{"formula": "TiW8", "sg": "R-3", "xc": "DFT-r2SCAN", "majority-minus-minority spin polarisation of the current [%]": 0.00, "ħω_p (minimum over directions) [eV]": 5.98, "max. eigenvalue of the ωp tensor [eV]": 6.05, "ρλ figure of merit [10⁻¹⁶ Ω m²]": 10.7, "product of bulk resistivity and mean free path along the most favourable axis [10⁻¹⁶ Ω m²]": 10.5, "highest ρλ among the transport axes [10⁻¹⁶ Ω m²]": 11.1}
{"formula": "CaMoO3", "sg": "Pnma", "xc": "r2SCAN+U", "free energy of adsorption ΔG_ads of OH [eV]": -0.59, "oxygen evolution overpotential η [V]": 1.42, "ΔG_O* − ΔG_OH* [eV]": 0.59, "absolute difference between 1.6 eV and the free energy change of the OH-to-O step [eV]": 1.01}
{"formula": "ordered W0.875Mo0.125", "sg": "P4/mmm", "xc": "DFT-r2SCAN", "bulk elastic modulus [GPa]": 314}
{"formula": "Ag3F8", "sg": "P21/c", "xc": "DFT-r2SCAN", "formation energy per atom [eV per atom]": -1.22}
{"formula": "wurtz-stannite AgCd2GaS4", "case": "neutral point defect V_Cd, μ_Cd at the Cd-rich limit", "xc": "DFT-r2SCAN", "E_f [eV]": 3.92}
{"formula": "ZnInGaO4 (010) surface", "sg": "P21/m", "xc": "r2SCAN+rVV10", "ionization potential (semilocal DFT) [eV]": 5.79, "semilocal EA [eV]": 4.13}
{"formula": "Cr3B4 (015) surface", "sg": "Immm", "xc": "DFT-r2SCAN", "electron work function [eV]": 4.87, "experimental value": "Cr3B4 (Immm): work function 3.1 eV (thermionic emission)"}
{"formula": "tetragonal Mn2B", "sg": "I4/mcm", "xc": "DFT-r2SCAN", "largest local moment [Bohr magnetons]": 2.62, "magnetisation μ0M [T]": 0.03, "abs((N_↑ − N_↓)/(N_↑ + N_↓)) at EF [%]": 39, "E(lowest non-FM order) − E(FM) [meV per magnetic atom]": -276.8}
{"formula": "K2NiF4-type K2ZnF4 (001) surface", "xc": "r2SCAN+rVV10", "surface energy [J m⁻²]": 0.31}
{"formula": "CsErZnTe3", "sg": "Cmcm", "xc": "DFT-HSE06", "remark": "4f levels left out", "calculated lowest direct bandgap [eV]": 2.16, "calculated band-gap energy (incl. SOC) [eV]": 1.91, "experimental value": "band gap 2.12 eV (approximate value)"}
{"formula": "τ-MnAl", "sg": "P4/mmm", "case": "(201) surface", "xc": "DFT-r2SCAN", "electron work function [eV]": 4.28}
{"formula": "NbVO5", "sg": "P4/nmm", "case": "neutral point defect Va_O, μ_O at the O-rich limit", "xc": "DFT-r2SCAN", "E_f [eV]": 2.98}
{"formula": "ZnZr4N3 (10-10) surface", "sg": "P63/mmc", "xc": "DFT-r2SCAN", "surface energy [J m⁻²]": 1.64}
{"formula": "Zr2CoAl3", "sg": "R-3m", "xc": "DFT-r2SCAN", "rms Fermi velocity [10⁵ m/s]": 2.83, "plasma frequency for light polarized along a [eV]": 2.32, "Drude plasma frequency for E ∥ b [eV]": 2.32, "plasma frequency ωp along c [eV]": 2.97}
{"formula": "Cs3CdTe3", "sg": "P-1", "xc": "r2SCAN+rVV10", "bulk elastic modulus [GPa]": 13}
{"formula": "Zr3As", "sg": "P42/n", "xc": "DFT-r2SCAN", "net magnetic moment μ [μ_B/atom]": 0.00}
{"formula": "La3TiO6", "sg": "Cmc21", "xc": "DFT-HSE06", "net magnetic moment μ [μ_B/atom]": 0.10}
{"formula": "Ag8Cd4CoSn3Se12S4", "sg": "Cm", "xc": "r2SCAN+rVV10", "volume per atom [Å3/atom]": 25.9}
{"formula": "Th4Pd15Zn", "sg": "P4/mmm", "case": "point defect B_i", "xc": "DFT-r2SCAN", "binding energy of an extra boron atom to the host lattice [eV]": 0.34, "partial atomic volume of a single added B atom [Å3]": 9.0, "M_tot(host cell + one B atom) − M_tot(host cell) [Bohr magnetons]": 0.00}
{"formula": "LaTe2", "sg": "C2/m", "xc": "DFT-r2SCAN", "volume per atom [Å3/atom]": 38.0, "experimental value": "LaTe2 (P4/nmm): volume 31.74 Å³/atom (diffraction)"}
{"formula": "Dy2RuCd2", "sg": "I4/mmm", "xc": "DFT-r2SCAN", "formation energy per atom [eV per atom]": -0.40}
{"formula": "BaCuBr3", "sg": "P21/c", "xc": "r2SCAN+rVV10", "theoretical density [g cm⁻³]": 4.97, "signed distance to the hull of all other phases (positive above) [meV per atom]": 23, "atomization energy per atom [eV per atom]": 3.81}
{"formula": "TaGe", "sg": "Immm", "case": "(121) surface", "xc": "DFT-r2SCAN", "surface energy [J m⁻²]": 1.79}
{"formula": "AgAuS", "sg": "P21/m", "xc": "DFT-r2SCAN", "bulk elastic modulus [GPa]": 32}